L21 InPd2Ti by HSE06 (remark: without LO-TO splitting) → maximum zone-center phonon frequency (no LO-TO splitting) 191 1/cm
BiLuO4 [P2/c] by MACE-MPA-0 (machine-learned potential) (remark: without LO-TO splitting) → maximum zone-center phonon frequency (no LO-TO splitting) 563 1/cm
IrAgSn4 [P4/mmm] by PET-OMat-S (machine-learned potential) (remark: without LO-TO splitting) → maximum zone-center phonon frequency (no LO-TO splitting) 144 1/cm
AlCuRhPt [P42/mmc] by HSE06 (remark: without LO-TO splitting) → maximum zone-center phonon frequency (no LO-TO splitting) 371 1/cm
BiScO4 [C2/c] by PBEsol (remark: without LO-TO splitting) → maximum zone-center phonon frequency (no LO-TO splitting) 628 1/cm
Zn2Mg2La [C2/m] by PBEsol (remark: without LO-TO splitting) → maximum zone-center phonon frequency (no LO-TO splitting) 244 1/cm
Cs2GeP2 [Ibam], (100) in-plane biaxial strain of -1.2% by r²SCAN (remark: without LO-TO splitting) → maximum zone-center phonon frequency (no LO-TO splitting) 363 1/cm
ordered WS0.75Se1.25 [P3m1], ε_biax = +2.4% in the (0001) plane, all other strains zero by r2SCAN+D3(BJ) (remark: without LO-TO splitting) → maximum zone-center phonon frequency (no LO-TO splitting) 411 1/cm
Zn2SnO4 [I41/amd], at 9 GPa by r²SCAN (remark: without LO-TO splitting) → maximum zone-center phonon frequency (no LO-TO splitting) 714 1/cm [experiment: Zn2SnO4 (inverse spinel, Fd-3m) at ambient pressure: highest zone-centre phonon = 667 cm⁻¹ (ceramic, 300 K, Raman spectroscopy)]
PtMo2Nb [Ama2] by PBEsol (remark: without LO-TO splitting) → maximum zone-center phonon frequency (no LO-TO splitting) 295 1/cm
ordered In0.5Ga0.5S [R3m], +1% uniaxial deformation along [0001] by r2SCAN+D3(BJ) (remark: without LO-TO splitting) → maximum zone-center phonon frequency (no LO-TO splitting) 340 1/cm
Cd3SSeTe [Imm2], fixed Hg3SSeTe cell by r²SCAN (remark: without LO-TO splitting) → maximum zone-center phonon frequency (no LO-TO splitting) 237 1/cm